Simulation summary

When Rh2ZnAl [P4/mmm, No. 123] is calculated with DFT (r2SCAN), the worst-axis ρ0λ is 14.1 ×10⁻¹⁶ Ω m². We ran DFT (r2SCAN) on UPu2N4 [Pbam, No. 55] and found that its total magnetic moment per atom is 1.43 μ_B/atom. When K2RaMnV2O8 [P-3m1] is calculated with r²SCAN+U, the me* (DOS) is 3.1 m0, the effective density of states for electrons at T = 300 K is 1.4e+20 cm⁻³, the energy distance to the next-lowest conduction band with the same spin orientation is 0.00 eV, the energy distance to the bottom of the conduction band of opposite spin is 0.12 eV, the hole mass is 29 m0 and the hole DOS effective mass is 18 m0. We ran DFT (r2SCAN) on MnPd3Ga2 [P2/m, No. 10] and found that its avg. Bader vol. (Mn) is 11.3 Å3, its avg. Bader vol. (Pd) is 17.3 Å3 and its avg. Bader vol. (Ga) is 12.2 Å3. In experiments on HgSe (F-43m), the shear modulus is 14.8 GPa (isotropic average of measured elastic constants), the Poisson's ratio is 0.361 (isotropic average of measured elastic constants) and the bulk modulus is 50 GPa. In experiments on HgSe (sphalerite, F-43m), the density is 8.25 g/cm³. When HgSe (mercury selenide) [Pnma, No. 62] is calculated with r²SCAN+rVV10, the modulus of rigidity (G) is 7.6 GPa, the Young's modulus is 20.7 GPa, the Poisson coefficient is 0.36, the D_calc is 8.48 g/cm^3, the K is 23.2 GPa and the universal anisotropic index is 3.8. When Na2BeBr4 [Pnma] is calculated with r²SCAN+rVV10, the nearest-neighbour bond length d(Be–Br) is 2.17 Å and the nearest-neighbour bond length d(Na–Br) is 2.87 Å. We ran DFT (r2SCAN) on La2ScAlO [P4/mmm] and found that its absorptive part of the interband relative permittivity at 0.5 eV is 24, its absorptive part of the interband relative permittivity at 0.75 eV is 29, its absorptive part of the interband relative permittivity at 1 eV is 42, its absorptive part of the interband relative permittivity at 1.25 eV is 33, its absorptive part of the interband relative permittivity at 1.5 eV is 24 and its absorptive part of the interband relative permittivity at 2 eV is 19. We ran r²SCAN+rVV10 on C15H18ClIN2O2Pt [P-1, No. 2] and found that its iodine electric field gradient (Vzz) is 51.1 ×10²¹ V/m², its quadrupole asymmetry parameter for iodine is 0.08, its absolute value of the nuclear quadrupole coupling constant of iodine is 850 MHz, its position of the highest-frequency peak in the iodine NQR spectrum is 255 MHz, its chlorine electric field gradient (Vzz) is 24.3 ×10²¹ V/m² and its quadrupole asymmetry parameter for chlorine is 0.08. We ran r²SCAN+rVV10 on Cs2AgHCl6 [P4_2/mnm, No. 136] and found that its average Bader charge of Cs is 0.88 e, its average Bader charge of Ag is 0.89 e, its average Bader charge of H is 0.42 e and its average Bader charge of Cl is -0.51 e. We ran DFT (r2SCAN) on Rb3PmF6 [P2_1/c, No. 14] (remark: 4f levels left out) and found that its energy above the convex hull is 36 meV per atom and its D_calc is 3.96 g/cm^3. We ran r²SCAN+rVV10 on Cs3RbOCl2 [Immm, No. 71] and found that its occupation n_5p per Cs atom is 5.9, its cesium 5p band centre (filled states only, valence band top at zero) is -9.74 eV, its occupation n_4p per Rb atom is 6.0, its rubidium 4p band centre (filled states only, valence band top at zero) is -11.92 eV, its occupation n_2p per O atom is 5.5 and its oxygen 2p band centre (filled states only, valence band top at zero) is -0.91 eV. We ran r²SCAN+U on LaMn3Sc4O12 [Im-3] and found that its quadrupole asymmetry parameter for scandium is 0.00, its absolute value of the nuclear quadrupole coupling constant of scandium is 1.82 MHz, its position of the highest-frequency peak in the scandium NQR spectrum is 0.390 MHz, its oxygen electric field gradient (Vzz) is 4.40 ×10²¹ V/m², its quadrupole asymmetry parameter for oxygen is 0.01 and its absolute value of the nuclear quadrupole coupling constant of oxygen is 2.72 MHz. When RbTlGeSe2S [C2/m] is calculated with r²SCAN+rVV10, the average Bader charge of Rb is 0.82 e, the average Bader charge of Tl is 0.56 e, the average Bader charge of Ge is 1.18 e, the average Bader charge of Se is -0.83 e and the average Bader charge of S is -0.90 e. When PdCrTiO6 [P4_2nm, No. 102] is calculated with DFT (r2SCAN), the avg. Bader vol. (Pd) is 10.8 Å3, the avg. Bader vol. (Cr) is 6.8 Å3, the avg. Bader vol. (Ti) is 6.8 Å3 and the avg. Bader vol. (O) is 11.2 Å3. When Mn2Fe3Nb(PO4)6 [R3, No. 146] is calculated with r²SCAN+U, the elastic stiffness constant C15 is -2.2 GPa. We ran DFT (r2SCAN) on Ni12CuAl3 [P4/mmm] and found that its nearest-neighbour bond length d(Ni–Cu) is 2.48 Å, its distance between nearest nickel atoms is 2.48 Å and its nearest-neighbour bond length d(Ni–Al) is 2.49 Å. We ran DFT (r2SCAN) on Zr6ZnGa [Pm-3, No. 200] and found that its ε1 at 633 nm is -8.6 and its Im(ε) at 633 nm is 25. When Sr2Cu(HSeO3)2(SeO3)2 [P-1] is calculated with r²SCAN+U, the avg. Bader vol. (Sr) is 16.6 Å3, the avg. Bader vol. (Cu) is 11.8 Å3, the avg. Bader vol. (H) is 1.9 Å3, the avg. Bader vol. (Se) is 16.6 Å3 and the avg. Bader vol. (O) is 15.0 Å3. We ran r²SCAN+U on BiNi2FeO6 [R3, No. 146] and found that its occupation n_3d per Fe atom is 5.6, its iron 3d band centre (filled states only, valence band top at zero) is -5.95 eV, its occupation n_2p per O atom is 5.1 and its oxygen 2p band centre (filled states only, valence band top at zero) is -3.00 eV. We ran r²SCAN+rVV10 shifted to the HSE06 gap on CdZn2Te3 [Cc, No. 9] and found that its theoretical offset of the absorption onset above the band gap is 0.04 eV, its photon energy at which the direct absorption coefficient reaches 10 μm⁻¹ is 3.12 eV, its α at 589 nm (direct transitions only) is 1.7 per μm and its ideal solar cell efficiency for a 0.5 μm thick absorber with direct absorption only is 20.7 %. We ran DFT (r2SCAN) on TiNb6Mo [Cmmm] and found that its total magnetic moment per atom is 0.00 μ_B/atom. We ran DFT (r2SCAN) on BaMg2Zn2 [I4/mmm, No. 139] and found that its spectral extent of optical hyperbolicity is 0.00 eV and its average imaginary part of the interband relative permittivity (800–2500 nm) is 24. We ran DFT (r2SCAN) on Sr2ZnGa3Al4 [P-4m2] and found that its CIE 1976 lightness is 80, its CIELAB a* is 0.00, its colour coordinate b* is -3 and its CIELAB chroma C* is 4. When Ca2ScPt4Al3 [P-4m2, No. 115] is calculated with DFT (r2SCAN), the ε1 at 633 nm is -7.8 and the Im(ε) at 633 nm is 12.